DFT results

rhombohedral Cs₄PbCl₆ in #167
functional: r²SCAN+rVV10
remark: without LO-TO splitting
highest phonon wavenumber at q = 0 (without LO–TO splitting): 200 cm⁻¹

monoclinic La₂PN in #13
functional: r2SCAN
remark: without LO-TO splitting
highest phonon wavenumber at q = 0 (without LO–TO splitting): 401 cm⁻¹

orthorhombic Cu₂SnO₃ in #44
functional: r2SCAN
remark: has imaginary modes; without LO-TO splitting
highest phonon wavenumber at q = 0 (without LO–TO splitting): 608 cm⁻¹

orthorhombic KHg₂(SO₃)Cl₃ in #36
functional: r²SCAN+rVV10
remark: without LO-TO splitting
highest phonon wavenumber at q = 0 (without LO–TO splitting): 1214 cm⁻¹

alpha-Al₂O₃ in #167
functional: r2SCAN
remark: without LO-TO splitting
highest phonon wavenumber at q = 0 (without LO–TO splitting): 758 cm⁻¹
lab value: highest zone-centre phonon = 751 cm⁻¹ (corundum, ceramic, Raman backscattering)

CuMg2(PO4)2 in P-1
functional: r2SCAN
remark: without LO-TO splitting
highest phonon wavenumber at q = 0 (without LO–TO splitting): 1116 cm⁻¹

monoclinic Ca₅Si₂N₆ in #15
functional: r2SCAN
remark: without LO-TO splitting
highest phonon wavenumber at q = 0 (without LO–TO splitting): 888 cm⁻¹

tetragonal Ba₄ZrTi₃O₁₂ in #107
functional: r2SCAN
remark: has imaginary modes; without LO-TO splitting
highest phonon wavenumber at q = 0 (without LO–TO splitting): 775 cm⁻¹